Computed values

1. TaMoCo4Al2 (space group P4/mmm): EAM (force field) volume per atom 13.7 Å³/atom
2. C₄Cr₄U (space group No. 87): SevenNet-l3i5 (machine-learned potential) volume per atom 10.6 Å³/atom
3. IrCoSi (space group P4/nmm): PBEsol volume per atom 12.1 Å³/atom
4. In₂La₂OSc₂ (space group No. 139): r2SCAN volume per atom 24.9 Å³/atom
5. Nb₂SSe (space group No. 8), biaxially strained by +1% in the (001) plane: PBEsol volume per atom 16.5 Å³/atom
6. cubic Laves phase Co₂Ta: PBEsol volume per atom 12.2 Å³/atom; vs observed: volume = 12.59 Å³/atom (diffraction)
7. PtS₈Sn₂Ti (space group No. 8), pressurized to 2 GPa: r²SCAN+rVV10 volume per atom 20.1 Å³/atom
8. CaPbSn2O6 (space group Pmm2): r2SCAN volume per atom 13.5 Å³/atom